rubidium zinc cobalt hydride (RbZnCoH₆) (space group P312, trigonal) / DFT (r2SCAN) / harmonic mean of the directional hole effective masses 2.078 m_e / GH 19.38 GPa / modulus of elasticity (Hill average) 50.16 GPa / single-crystal elastic constant C11 92.52 GPa / single-crystal elastic constant C12 34.72 GPa
iron boride (FeB) (space group P6̄m2, hexagonal), uniaxial strain ε = +0.75% along [11̄00] / hybrid DFT (HSE06) / cell volume per atom 7.9 Å³ per atom; vs lab value: unstrained FeB (Pnma): volume 8.23 Å³/atom (300 K, diffraction)
ordered Cs₀.₅K₁.₅S (space group P4̄m2, tetragonal) / DFT (r2SCAN) / Debye temperature ΘD from the average sound velocity 168.6 K
iridium silicide (Ir₂Si₃) (space group P4̄c2, tetragonal) / DFT (PBEsol) / DOS within ~0.4 eV of EF 0.498 states/eV per atom